Calculated properties

Bi2InSbTe6, freestanding sheet by DFT-PBE (remark: doubtful) → ionization energy 5.14 eV
Ba2YTaO6(110) surface [Fm-3m, no. 225], 9.0 Å slab by HSE06@PBE → ionization energy 6.51 eV
NaAg2SbS4(100) surface [I-42m, no. 121], 9.1 Å slab by PBE+D3(BJ) → ionization energy 5.27 eV
In2GaP2Sb(11-20) surface [P3m1, no. 156], 6.4 Å slab by DFT-PBEsol → ionization energy 4.97 eV
h-MgO(0001) surface, 8.5 Å slab by DFT-r2SCAN → ionization energy 5.83 eV; vs lab value: MgO (Fm-3m): ionisation energy = 6.7 eV (MIES)
SiO2(100) surface [P21, no. 4], 13.0 Å slab by DFT-PBEsol → ionization energy 6.97 eV; vs lab value: SiO2 (amorphous): ionisation energy = 9.4 eV
PbSnSTe(11-20) surface [R3m, no. 160], 8.8 Å slab by DFT-PBE → ionization energy 4.55 eV
Al5PAs4(100) surface [Imm2, no. 44], 6.0 Å slab by HSE06@PBE → ionization energy 5.80 eV
SnO [Pmn21, no. 31], freestanding sheet, thickness 1 layer by PBE0@PBE → ionization energy 6.40 eV; vs lab value: SnO (P4/nmm): ionisation energy = 4.65 eV (film, p-type, measured in air, photoelectron spectroscopy in air)
beta-Cu2HgI4(101) surface [I-42m, no. 121], 10.8 Å slab by DFT (LDA) → ionization energy 5.21 eV
Ga3Al2As5(11-20) surface [R3m, no. 160], 8.1 Å slab by DFT-PBE → ionization energy 5.14 eV
rutile TiO2 [P42/mnm], (110) surface, 9.7 Å film by DFT (LDA) → ionization energy 7.73 eV; vs lab value: ionisation energy = 8 eV ((110) face)
chalcopyrite CdGeAs2 [I-42d], (110) surface, 12.6 Å film by DFT-r2SCAN → ionization energy 5.23 eV
α-GeS, freestanding sheet, 3-layer slab by r2SCAN+rVV10 → ionization energy 5.12 eV; vs lab value: GeS (orthorhombic layered, Pnma): ionisation energy = 5.74 eV (XPS)
Sb2SeTe2 [Pm], sheet, 2 layers by DFT-r2SCAN (remark: doubtful) → ionization energy 5.08 eV
rock-salt BaSe(110) surface, 6.9 Å slab by DFT-r2SCAN → ionization energy 3.65 eV; vs lab value: BaSe (cubic, Fm-3m): ionisation energy = 4.7 eV (298 K, photoelectric threshold)